## Co2PdPt (space group P4/mmm, no. 123), +1% uniaxial strain along [001]
LDA results
mean atomic volume: 12.5 Å³/atom

## AsBiP4Y6 (space group C2/m, no. 12), +0.8% uniaxial strain along [001]
MACE-MPA-0 (machine-learned potential) results
mean atomic volume: 24.6 Å³/atom

## Al2Co3Mo3 (space group R32, no. 155)
EAM (force field) results
mean atomic volume: 14.8 Å³/atom

## CdCu3Mg2Y3 (space group Amm2, no. 38), -2.25% biaxial strain in the (001) plane
HISS results
mean atomic volume: 21.1 Å³/atom

## BiCoSbY6 (space group P-6, no. 174), +2% biaxial strain in the (10-10) plane
PET-MAD-S 1.6 (machine-learned potential) results
mean atomic volume: 27.8 Å³/atom

## dolomite-type Mg0.5Cd0.5CO3, -4.5% uniaxial strain along [11-20]
PBEsol results
mean atomic volume: 10.2 Å³/atom
experimental value: unstrained Mg0.5Cd0.5CO3 (R-3): volume 10.30 Å³/atom (diffraction)

## ordered NbTe1.25S0.75 (space group Cm, no. 8)
rVV10 results
mean atomic volume: 25.3 Å³/atom

## Pb7SSe5Te (space group R3m, no. 160), +3% uniaxial strain along [0001]
GFN1-xTB (tight binding) results
mean atomic volume: 26.5 Å³/atom

## C4H6O2 (space group P2_1/c, no. 14), at 1.5 GPa
HSE06+D3 results
mean atomic volume: 7.8 Å³/atom
experimental value: C4H6O2 (P21/c) at ambient pressure: volume 8.96 Å³/atom (180 K, diffraction)

## Br2KTl (space group R-3m, no. 166)
PBEsol results
mean atomic volume: 35.4 Å³/atom

## Au2SnTe3 (space group Cmc2_1, no. 36)
PBEsol results
mean atomic volume: 31.8 Å³/atom

## FeRh4Si2 (space group R-3m, no. 166)
PBEsol results
mean atomic volume: 13.5 Å³/atom

## GeMgN2 (space group R-3m, no. 166)
HSE06 results
mean atomic volume: 9.3 Å³/atom

## ordered Sn0.1875Ge0.75Si0.0625 (space group R3m, no. 160), -1.6% biaxial strain in the (0001) plane
PBEsol results
mean atomic volume: 24.2 Å³/atom

## CoCuRuTi3 (space group P4mm, no. 99)
PBEsol results
mean atomic volume: 13.6 Å³/atom

## LiAgB2S4 (space group I-4)
r²SCAN results
mean atomic volume: 15.5 Å³/atom

## ordered Cd0.75Zn0.25Te (space group R3m, no. 160)
r²SCAN results
mean atomic volume: 33.6 Å³/atom

## TaTi5 (space group P-62m, no. 189), +2.4% uniaxial strain along [0001]
HSE06 results
mean atomic volume: 17.6 Å³/atom

## CePtSi (space group I4_1md, no. 109), at 4.5 GPa
PBEsol results
mean atomic volume: 19.5 Å³/atom

## Au2Ge (space group Fm-3m, no. 225)
AM05 results
mean atomic volume: 18.8 Å³/atom

## ordered HfSe1.25S0.75 (space group Pm, no. 6), Pm order with 33% unlike pairs
rVV10 results
mean atomic volume: 24.9 Å³/atom

## ordered Cd0.25Mg0.5Zn0.25S (space group P3m1, no. 156)
optPBE-vdW results
mean atomic volume: 23.2 Å³/atom

## MoPSb (space group Cmc2_1, no. 36)
PBEsol results
mean atomic volume: 17.5 Å³/atom

## Sc3SbTe2 (space group C2/c)
r²SCAN results
mean atomic volume: 25.6 Å³/atom

## W6NiGa (space group Pm-3)
BEEF-vdW results
mean atomic volume: 15.3 Å³/atom

## AlLa2Rh3 (space group R-3m, no. 166)
MACE-MPA-0 (machine-learned potential) results
mean atomic volume: 19.5 Å³/atom

## As2AuCuSr4 (space group I4mm, no. 107)
r²SCAN results
mean atomic volume: 27.7 Å³/atom

## Ca4GaNi4 (space group C2/m, no. 12)
r2SCAN+rVV10 results
mean atomic volume: 19.9 Å³/atom

## Ag3Ba2NiSi2 (space group P3m1, no. 156), at 2 GPa
PET-OMat-S (machine-learned potential) results
mean atomic volume: 23.5 Å³/atom

## As2MnRhSr (space group F222, no. 22)
PBEsol results
mean atomic volume: 19.1 Å³/atom

## C5H13Cl3N2Zn (space group P2_1, no. 4), at 8 GPa
r2SCAN+D3(BJ) results
mean atomic volume: 8.4 Å³/atom
experimental value: C5H13Cl3N2Zn (P21) at ambient pressure: volume 11.21 Å³/atom (293 K, diffraction)

## O8V3W (space group Cmmm, no. 65), +2% biaxial strain in the (001) plane
r²SCAN results
mean atomic volume: 10.6 Å³/atom